Formula; Space group; System; Method; Remark; Bulk resistivity at room temperature [μΩ-cm]; lab value
AlCTa2 MAX phase; -; -; DFT (PBEsol); -; 13; resistivity 25.6 μΩ cm (ceramic)
face-centered cubic Ir; -; -; r2SCAN meta-GGA; -; 5; resistivity 5.3 μΩ cm (298 K, near room temperature)
ZrO; P-62m; on the lattice of TiO; DFT (PBEsol); -; 11; -
Nb2CuSn; P4/mmm; -; r2SCAN meta-GGA; -; 17; -
CaPdP; P63/mmc; -; r2SCAN meta-GGA; -; 30; -
Al5IrNi2Ru2; P4mm, tetragonal; +3% uniaxial deformation along [100], cell otherwise fixed; r2SCAN meta-GGA; -; 13; -
CNbSnW; P-3m1, trigonal; -; DFT (PBEsol); -; 32; -
NTi; R3m, rhombohedral; -; r2SCAN meta-GGA; doubtful; 50; NTi (fcc, Fm-3m): resistivity 21.7 μΩ cm (293 K)
BNi6Sn2; Fm-3m, cubic; -; DFT (PBEsol); -; 16; -
AuCuSi; F-43m, cubic; -; r2SCAN meta-GGA; -; 8; -
CuPtSc; Cmcm, orthorhombic; -; r2SCAN meta-GGA; -; 22; -
Pt7Zn; Fm-3m, cubic; -; r2SCAN meta-GGA; -; 10; -
body-centered tetragonal In; -; uniaxial strain ∥ [110]: +1.6%; r2SCAN meta-GGA; -; 11; unstrained In (I4/mmm): resistivity 8 μΩ cm (293 K, bulk metal)
NbTiZn; Imm2, orthorhombic; at the lattice parameters of TiNbAl; r2SCAN meta-GGA; -; 36; -
In3Te; R-3m, rhombohedral; -; r2SCAN meta-GGA; -; 25; -
CN2Ta3; Ima2, orthorhombic; -; DFT (PBEsol); -; 29; -
Ta2MoSi; P42/mmc; -; DFT (PBEsol); -; 45; -
Ca2MgGa3; R-3m; -; r2SCAN meta-GGA; -; 16; -
AgHf2Nb; P4/mmm, tetragonal; -; r2SCAN meta-GGA; -; 32; -
B4MoTa2Zr; Pmm2, orthorhombic; -; DFT (PBEsol); -; 21; -
HfNi2Zr; Amm2, orthorhombic; -; DFT (PBEsol); -; 28; -
LaNi2P2; I4/mmm, tetragonal; -; DFT (PBEsol); -; 23; resistivity 152 μΩ cm (polycrystal, 300 K, four-probe ac)
BaPtSr; I4mm, tetragonal; at the lattice parameters of BaSrCu; DFT (PBEsol); -; 61; -
GaIr3; P4/mmm, tetragonal; -; DFT (PBEsol); -; 14; -
Ag3Zn; Pmmm, orthorhombic; at the lattice parameters of MgAg3; r2SCAN meta-GGA; -; 6; -
CoAsTe; Pmn21; -; r2SCAN meta-GGA; doubtful; 32; -
CuSn; Cmcm, orthorhombic; -; r2SCAN meta-GGA; -; 8; -
PtAg; P-3m1; -; r2SCAN meta-GGA; -; 7; -
Ba2NaSr; P4mm, tetragonal; at the lattice parameters of Ba2SrCa; DFT (PBEsol); -; 64; -
Li2Pt3; P-3m1, trigonal; -; r2SCAN meta-GGA; -; 5; -
CoGePtSi; Pmc21, orthorhombic; -; DFT (PBEsol); -; 29; -
AgTi; P-6m2, hexagonal; -; r2SCAN meta-GGA; -; 70; -